Simulation summary

GeSi5 [#156] / r²SCAN / calculated band gap Eg 0.75 eV
GaP [P63mc], on the lattice of GaAs / r²SCAN / calculated band gap Eg 1.38 eV [measured: GaP (P63mc): band gap 2.19 eV (nanostructure, film, 10 K, photoluminescence excitation)]